First-principles data

With hybrid DFT (HSE06), we obtain for UNi₂Ge₂ (space group #139) (+3% biaxial strain in the (100) plane) a magnetic moment of 0.00 μB/atom. Calculations on zinc-blende ZnS with CAM-B3LYP yield a computed smallest direct gap of 6.120 eV. When it is measured, the band gap is 3.6 eV (sphalerite). With SevenNet-l3i5 (machine-learned potential), we obtain for MgCdRh₈Zn₄Si₂ (space group #139) a volume of 14.1 Å³/atom. With DFT (LDA), we obtain for Ti₂Pt₂In (space group #127) (remark: doubtful) a refractive index at 589 nm of 3.374. With r2SCAN+D3(BJ), we obtain for C₁₈H₁₀Cl₂O₂S₂ (space group #2) (remark: doubtful) a hole mass (harmonic mean over directions) of 5.693 m_e. Calculations on HfPd₇ (space group #225) (at 1.5 GPa) with hybrid DFT (HSE06) yield a computed band gap of 0.00 eV. With DFT (LDA), we obtain for W2CoIr (space group Pmma) a density of states within about 0.4 eV of the Fermi level of 0.809 states/eV per atom. Calculations on NaCl (space group R3m) (-1.5% biaxial strain in the (11-20) plane) with DFT (r2SCAN) yield a volume of 28.8 Å³/atom. As measured, unstrained NaCl (Fm-3m) has a volume of 21.99 Å³/atom (293 K, diffraction). With HSE06+D3(BJ), we obtain for C₁₈H₄Cl₄As₄S₄ (space group #2) (at 0.5 GPa) a computed band gap of 1.56 eV. Calculations on Mg₂AgBr₅ (space group #63) with DFT-PBEsol yield a volume of 27.0 Å³/atom. Calculations on CsRbK₂Pt₂Te₄ (space group #5) (+1% biaxial strain in the (010) plane, other dimensions held) with DD-r2SCANH+SOC yield a computed band gap of 1.92 eV. With PET-OMAD-S (machine-learned potential), we obtain for InB₅N₃P₃ (space group #8) a shear modulus (Hill average) of 79.12 GPa, a Young's modulus (Hill average) of 196.9 GPa, a Poisson's ratio (Hill average) of 0.244, a longitudinal speed of sound in a polycrystal of 7.906 km/s, a transverse speed of sound in a polycrystal of 4.598 km/s and an elastic Debye temperature of 678.2 K. Calculations on Ti₃NbZn₈ (space group #156) with DFT-PBEsol yield a volume of 14.5 Å³/atom. Calculations on Sr₆IrO (space group #162) (+1.6% uniaxial strain along [0001], other dimensions held) with PET-OMAD-S (machine-learned potential) yield an energy relative to the unstrained cell of 1.829 meV/atom and a uniaxial stress, positive in tension of 0.929 GPa. Calculations on Ti₃Mo₃CN₂ (space group #157) (on the lattice of Zr3Ti3CN2) with r2SCAN+D3(BJ)-ATM yield a density of states within about 0.2 eV of the Fermi level of 0.431 states/eV per atom. Calculations on NaAu3MnTe4 (space group P-43m) (on the lattice of NaAu3TiTe4) with DFT (LDA) yield a spin polarisation near the Fermi level of 43.38 % and a largest spin moment on one atom of 3.390 μB.